First-principles data

optB88-vdW gives orthorhombic TiFeB2 [No. 38] a magnetic moment per atom of 0.42 μB/atom.
DFT-PBEsol predicts that tetragonal ordered InAs0.25P0.25Sb0.5 [No. 82] (-1% uniaxial strain parallel to [001]) has a strain energy of 0.403 meV atom⁻¹ and an applied uniaxial stress (σ > 0 for tension) of -0.421 GPa.
DFT-r2SCAN gives Ta2ZrTiN4 [P3m1] a DOS within ~0.2 eV of EF of 0.336 states/eV per atom.
PET-MAD-S 1.6 (machine-learned potential) gives NaLiZrSe3 [C2/m] (+0.8% biaxial strain in the (001) plane) a strain energy of 0.764 meV atom⁻¹ and a mean in-plane stress σ∥ (positive = tensile) of 0.676 GPa.
TM gives rhombohedral Be2Zn3S5 [No. 160] (remark: doubtful: it includes the strain energy of another functional's geometry) an enthalpy of formation of -0.86 eV atom⁻¹.
DFT-PBEsol predicts that orthorhombic ordered Ge0.3Si0.7 [No. 44] (+0.5% uniaxial strain parallel to [010]) (remark: without LO-TO splitting) has a highest optical phonon frequency at Γ of 492 1/cm. As measured, Ge0.3Si0.7 (alloy, Fd-3m) has a highest zone-centre phonon of 499 cm⁻¹ (film, Raman).
DFT-r2SCAN predicts that orthorhombic MgTiZnGa [No. 47] has an enthalpy of formation of -0.29 eV atom⁻¹.
r²SCAN+SOC gives LaRh2Si2N [I4/mmm] (+1.5% biaxial strain in the (100) plane) a DOS within ~0.2 eV of EF of 0.347 states/eV per atom, a strain energy of 6.219 meV atom⁻¹ and a mean in-plane stress σ∥ (positive = tensile) of 4.132 GPa.
WC gives MgLaPdSi2 [F222] a DOS within ~0.4 eV of EF of 0.275 states/eV per atom.
PET-MAD-S 1.6 (machine-learned potential) predicts that trigonal LaAlWO6 [No. 149] has a shear modulus (VRH average) of 64.21 GPa, a polycrystalline Young's modulus (Hill) of 168.6 GPa, a second-order elastic constant C11 of 274.6 GPa, a second-order elastic constant C12 of 124.1 GPa, a second-order elastic constant C13 of 89.60 GPa and a second-order elastic constant C33 of 214.2 GPa.
PET-OMAD-S (machine-learned potential) gives tetragonal Li2BaTiO4 [No. 121] (-0.75% uniaxial strain parallel to [001]) a volume per atom of 13.0 Å³ per atom.
DFT-PBEsol gives tetragonal MgAuZn2 [No. 123] an electrical resistivity at 300 K of 6.6 micro-ohm cm.
MACE-MPA-0+D3(BJ) (machine-learned potential) predicts that orthorhombic ordered Ga0.75Al0.25As0.5Sb0.5 [No. 25] (ε_biax = +1.6% in the (100) plane, all other strains zero) (remark: without LO-TO splitting) has a highest optical phonon frequency at Γ of 315 1/cm.
HISS gives Y2C3N6 [C2/m] (-1.5% biaxial strain in the (001) plane) a lowest ω_opt(Γ) (< 0 if imaginary) of 117.3 1/cm.
DFT-PBEsol gives orthorhombic Pd4Ni [No. 71] a lowest ω_opt(Γ) (< 0 if imaginary) of 74.99 1/cm.
DFT-HSE06 gives monoclinic CaC2N2S2 [No. 15] an average S nearest-neighbor distance of 1.621 Å.
DFT-HSE06 gives Ga3P2As [P-4m2] (on the lattice of In3P2As) a calculated lowest direct band-gap energy E_dir of 0.335 eV.
r²SCAN+D3(BJ)+SOC predicts that trigonal MgS [No. 156] has a calculated band gap of 4.21 eV.
HSE06+BSE predicts that MgCaO2 [R-3m] (-0.8% biaxial strain in the (0001) plane) has a refractive index at 589 nm including excitonic effects of 1.956.
DFT (LDA) gives tetragonal AgCd2GaSe4 [No. 121] a volume per atom of 25.2 Å³ per atom.
DFT-PBEsol predicts that rhombohedral KTlI2 [No. 160] (+4.5% strain along [11-20], no Poisson relaxation) (remark: without LO-TO splitting) has a highest optical phonon frequency at Γ of 100 1/cm.
PET-OMat-S (machine-learned potential) predicts that cubic HfRuCoGa [No. 216] has an incompressibility of 186 GPa.
SevenNet-0 (machine-learned potential) gives cubic ordered NbW0.5Mo0.5 [No. 225] an aggregate compressional wave velocity VP of 5.018 km/s, a polycrystalline transverse sound velocity of 1.812 km/s and a Debye characteristic temperature from elastic data of 238.2 K.
DFT (LDA) gives rhombohedral Y2SH4 [No. 166] a volume per atom of 11.2 Å³ per atom.
DFT (LDA) predicts that tetragonal Ag2HgGeS4 [No. 121] has a volume per atom of 21.8 Å³ per atom.
DFT-PBEsol predicts that CaBiBS4 [C2/m] (remark: doubtful) has an electron effective mass of 0.41 m0.
HISS+SOC gives elpasolite Cs2NaLuF6 a maximum zone-centre vibrational frequency of the computational cell of 481.8 1/cm.
PET-MAD-S 1.6 (machine-learned potential) predicts that rhombohedral Ti3MoCN3 [No. 160] has a second-order elastic constant C44 of 162.1 GPa, a ν (Hill average) of 0.277, an aggregate compressional wave velocity VP of 8.459 km/s, a polycrystalline transverse sound velocity of 4.697 km/s and a Debye characteristic temperature from elastic data of 727.7 K.
vdW-DF3-opt2 predicts that tetragonal Ir2CoNiGe8 [No. 139] has a calculated band gap of 0.00 eV.
rVV10 gives TiZrPtSe6 [P312] a volume per atom of 24.1 Å³ per atom.
optB86b-vdW predicts that tetragonal Sr2Ca3Bi2O2 [No. 115] has an enthalpy of formation of -1.89 eV atom⁻¹.
SevenNet-l3i5 (machine-learned potential) gives tetragonal AgCuTl2S4 [No. 121] an enthalpy of formation of -0.21 eV atom⁻¹.